First-principles data

silver indium selenide (AgInSe2) (R-3m, rhombohedral); PBEsol; unit-cell parameter a: 3.940 Å; lattice parameter c: 19.33 Å; ρ: 7.296 g/cm3; mean nearest-neighbour (NN) spacing: 2.785 Å; average distance between Se and its 6 nearest neighbours: 2.787 Å [experiment: a = 3.947, c = 19.884 Å (α-NaFeO2 type, 300 K, metastable high-pressure phase at 1 bar); AgInSe2 (chalcopyrite, I-42d): density 5.8 g/cm³]
CoPdPt6Si4 (Pm, monoclinic); PBEsol; ΔEf: -0.64 eV/atom
HgGeBi2 (I-42d); PBEsol; near-Fermi-level density of states (DOS, window half-width ≈ 0.4 eV): 0.249 states/eV per atom
CeGdNiZn3 (Pmm2, orthorhombic), 1/1 superlattice; PBEsol; calculated band-gap energy: 0.00 eV
Ta2S (P4/nmm, tetragonal); rVV10; cell volume per atom: 17.8 A^3/atom [experiment: Ta2S (Pbcm): volume 17.35 Å³/atom (diffraction)]
Ir2Co3 (I4/mmm, tetragonal); PBEsol; ρ: 15.72 g/cm3; mean nearest-neighbour (NN) spacing: 2.510 Å; unit-cell parameter a: 2.604 Å; lattice parameter c: 17.48 Å; average distance between Co and its 12 nearest neighbours: 2.550 Å
MgHf2In (P4/mmm, tetragonal); r²SCAN+SOC (remark: doubtful: it includes the strain energy of another functional's geometry); ΔEf: -0.10 eV/atom
Ta4ReWMnCr (Pmm2, orthorhombic), 3/3 superlattice; HSE06; ΔEf: 0.05 eV/atom
PdSn4 (Ccce, orthorhombic); PBEsol; cell volume per atom: 23.6 A^3/atom [experiment: volume 23.55 Å³/atom (diffraction)]
cubic dititanium carbide; r2SCAN; cell volume per atom: 13.4 A^3/atom
chalcopyrite-type CuPN2; HSE06 (remark: doubtful: two programs disagree under PBEsol); ΔEf: -0.33 eV/atom
AgAuIn4 (P4/nbm, tetragonal), 1/1 superlattice; r2SCAN; ρ: 9.469 g/cm3; mean nearest-neighbour (NN) spacing: 2.926 Å; unit-cell parameter a: 6.822 Å; lattice parameter c: 5.759 Å; average distance between Ag and its 10 nearest neighbours: 2.948 Å; average distance between Au and its 10 nearest neighbours: 2.935 Å
CrMoP2 (P-3m1), 1 + 1 superlattice; MACE-MPA-0 (machine-learned potential); cell volume per atom: 13.5 A^3/atom
dichromium carbide (Cr2C) (I4/mcm, tetragonal); r2SCAN; cell volume per atom: 8.9 A^3/atom
MgHgCd2Se4 (P2221), 2 + 2 superlattice; BLYP; calculated band-gap energy: 0.49 eV
MgZnC (R-3m, rhombohedral), 4/4 superlattice; SevenNet-l3i5 (machine-learned potential); B0: 118 GPa
Fr2ZnCdAs2 (P-6m2, hexagonal), 2/2 superlattice; PBEsol; C44: 11.52 GPa; Poisson's ratio from the Hill-averaged bulk and shear moduli: 0.265; longitudinal sound speed in the polycrystalline material: 2.821 km s⁻¹; polycrystalline transverse sound velocity: 1.596 km s⁻¹; θD from elastic constants: 164.8 K
Nb5RuSi2 (P-4m2, tetragonal); r²SCAN+D3(BJ)-ATM; ΔEf: -0.53 eV/atom
Hf4C2TeSe (R3m), 2 + 2 superlattice; r2SCAN; ΔEf: -1.13 eV/atom
RuSiTe4 (Pca21, orthorhombic), 2/2 superlattice; r2SCAN; calculated band-gap energy: 0.00 eV
YScN2 (P4/mmm, tetragonal), 1/1 superlattice; r2SCAN (remark: doubtful); electron effective mass m*: 0.23 mₑ
BaCa2SnO (P4/mmm, tetragonal); r2SCAN; ρ: 4.453 g/cm3; mean nearest-neighbour (NN) spacing: 2.732 Å; unit-cell parameter a: 4.998 Å; lattice parameter c: 5.259 Å; average distance between Ca and its 2 nearest neighbours: 2.499 Å
Sr2Au (Fm-3m, cubic); HSE06 (remark: doubtful: it includes the strain energy of another functional's geometry); ΔEf: -0.45 eV/atom
MgCdScN (P2/c), 2 + 2 superlattice; PET-MAD-S 1.6 (machine-learned potential); B0: 67 GPa
HfZrZnN (Amm2, orthorhombic), 1/1 superlattice; SG4 (remark: doubtful: it includes the strain energy of another functional's geometry); ΔEf: -1.11 eV/atom
IrCd2Sn2 (Aea2, orthorhombic), 1/1 superlattice; PET-OMat-S (machine-learned potential); B0: 62 GPa
Pd2Pt2NiCu3 (P4mm, tetragonal), 1/1 superlattice; mBEEF; near-Fermi-level density of states (DOS, window half-width ≈ 0.4 eV): 0.752 states/eV per atom; spin polarization around the Fermi energy: -22.35 %; max. atomic spin moment ms: 1.094 μB
LiLa2AuO2TeS (Pm, monoclinic), 2/2 superlattice; r2SCAN; ΔEf: -2.38 eV/atom
Ti6NiPt (Pm-3, cubic), 1/1 superlattice; EAM (force field); B0: 119 GPa
TaMoC2 (P-6m2, hexagonal), 2/2 superlattice; PBEsol; near-Fermi-level density of states (DOS, window half-width ≈ 0.4 eV): 0.477 states/eV per atom
Zn3Ir3Co2 (Pmmm, orthorhombic), 1/1 superlattice; MACE-MPA-0 (machine-learned potential); B0: 187 GPa
TaIrRhZn (I-4m2); PBEsol; near-Fermi-level density of states (DOS, window half-width ≈ 0.4 eV): 0.306 states/eV per atom